Calculated properties

| Formula | Space group | System | Theory | Remark | Result | expt. |
|---|---|---|---|---|---|---|
| (11-20) Mg2NiSi surface | P63/mmc | 4.1 Å film | HISS | doubtful | work function 3.77 eV | - |
| B8 barium monoxide | - | - | DD-r2SCANH | - | theoretical widest gap near the Fermi level 4.759 eV; theoretical gap between filled and empty levels 4.759 eV | BaO (Fm-3m): band gap = 3.95 eV |
| (010) cobalt(II) pyrophosphate surface | P21/c | 14.5 Å film | MS-PBEl | not the ground state; doubtful: it includes the strain energy of another functional's geometry | surface energy 0.41 J/m2 | - |
| CaGe2P2 | R-3m | substitutional Sn on the Ge site (Sn_Ge), 1 in 14 | DFT-LDA | - | density of states within about 0.4 eV of the Fermi level 0.118 states/eV per atom | - |